Crystal & Symmetry & Case & Theory & Result & experiment \\
\hline
Zn2Te3O8 & C2/c & - & PBE0 & volume 15.1 Å³/atom & volume 14.82 Å³/atom (diffraction) \\
iseite (Mn$_2$Mo$_3$O$_8$) & - & on the r2SCAN+U structure & r2SCAN with its own U and V & spin moment of Mn 4.25 μB & ordered moment 4.3 μB (for Mn, 4.2 K, neutron powder diffraction) \\